Within r2SCAN+D3(BJ), Sn2S3Se [P-1] is found to have a cell volume per atom of 24.2 A^3/atom.
PdPt5Sn2 [I4/mmm] was studied in optB88-vdW, where its cell volume per atom equals 16.7 A^3/atom.
BaMgS$_{2}$O$_{8}$ [R$\bar{3}$, rhombohedral] (-1.2% equibiaxial strain in (10$\bar{1}$0)) was studied in r2SCAN meta-GGA, where its cell volume per atom equals 12.5 A^3/atom.
Li2InGaSe4 [I-4] (+3% uniaxial strain along [001]) was studied in r2SCAN meta-GGA, where its lowest optical phonon frequency at Γ (imaginary shown as negative) equals 69.05 1/cm, its ε$_{∞}$ (isotropic average) equals 5.377, its mean long-wavelength refractive index equals 2.319 and its optical birefringence (extraordinary minus ordinary) equals 0.104.
Within MACE-MPA-0 (machine-learned potential), Ca4Al6O13 [I-43m] (remark: without LO-TO splitting) is found to have a highest-frequency Γ mode without LO–TO splitting of 820 1/cm.
rhombohedral potassium metaniobate (-0.75% [1$\bar{1}$00] uniaxial strain) was studied in PET-OMat-S (machine-learned potential), where its cell volume per atom equals 13.7 A^3/atom. In the lab, unstrained KNbO3 (P4mm) shows a volume of 12.98 Å³/atom (diffraction).
Sn$_{3}$Ge$_{5}$ [Amm2, orthorhombic] was studied in GFN1-xTB (tight binding), where its cell volume per atom equals 26.3 A^3/atom.
Within DFT (PBEsol), Mg$_{4}$ZnO$_{5}$ [Immm, orthorhombic] is found to have a cell volume per atom of 9.4 A^3/atom.
MnGaSi [P4/nmm, tetragonal] was studied in r2SCAN+rVV10, where its calculated bandgap energy equals 0.74 eV.
Within r2SCAN+D3(BJ)-ATM, LiInRuH6 [P312] is found to have a cell volume per atom of 9.7 A^3/atom.
Within v2-sregTM, Sc$_{2}$GaAlN$_{4}$ [P3m1, trigonal] is found to have a reciprocal of the direction-averaged inverse hole effective mass of 3.542 mₑ.
Within DFT (PBEsol), ScSbCo2O6 [R3] (remark: not the ground state) is found to have a heat of formation of -1.64 eV per atom.
Within DFT-LDA, Rb$_{2}$Li$_{2}$PbO$_{4}$ [C2/m, monoclinic] (remark: doubtful: it includes the strain energy of another functional's geometry) is found to have a heat of formation of -1.74 eV per atom.
Ti$_{2}$Ru$_{3}$Ni [R$\bar{3}$m, rhombohedral] was studied in vdW-DF3-opt1, where its calculated bandgap energy equals 0.00 eV.
Within MACE-MPA-0 (machine-learned potential), YCu$_{6}$Sb [P4/mmm, tetragonal] (remark: doubtful: the cell is unstable against strain in DFT) is found to have a bulk modulus K of 90 GPa.
SrGeNb$_{2}$O$_{8}$ [C2/m, monoclinic] was studied in HSE12s (remark: without LO-TO splitting), where its highest-frequency Γ mode without LO–TO splitting equals 972 1/cm.
GaAlSb$_{2}$ [Pmn2$_{1}$, orthorhombic] was studied in r2SCAN meta-GGA, where its reciprocal of the direction-averaged inverse hole effective mass equals 0.160 mₑ.
Within Stillinger-Weber (force field), Cd2Hg3Te5 [R3m] is found to have an elastic modulus C$_{44}$ of 14.87 GPa, a ν (Hill average) of 0.328, a polycrystalline longitudinal sound velocity of 2.993 km/s, a S-wave velocity of the polycrystalline material of 1.515 km/s and a Debye characteristic temperature from elastic data of 156.4 K.
Within SCAN+rVV10, Mg3CdZn4S8 [P3m1] (remark: doubtful: it includes the strain energy of another functional's geometry) is found to have a heat of formation of -1.20 eV per atom.
Within SevenNet-l3i5+D3(BJ) (machine-learned potential), NaLi$_{2}$Au$_{3}$C$_{6}$ [R32, rhombohedral] is found to have a cell volume per atom of 16.6 A^3/atom.
Within MN15, ditantalum pentoxide [Pmmn, orthorhombic] (-1.5% [010] uniaxial strain) is found to have a calculated bandgap energy of 5.64 eV. In experiments on unstrained Ta2O5 (phase not stated), the band gap is 3.9 eV.
Within HSE06 hybrid DFT, FrK3Br4 [Cmmm] is found to have a calculated minimum direct band gap of 5.181 eV.
Ni$_{5}$AuSn$_{6}$ [R$\bar{3}$, rhombohedral] (4 GPa) was studied in PET-OMat-S (machine-learned potential), where its cell volume per atom equals 17.8 A^3/atom.
Within HSE06 hybrid DFT, W$_{2}$CuGa [Pmmm, orthorhombic] is found to have a cell volume per atom of 14.5 A^3/atom.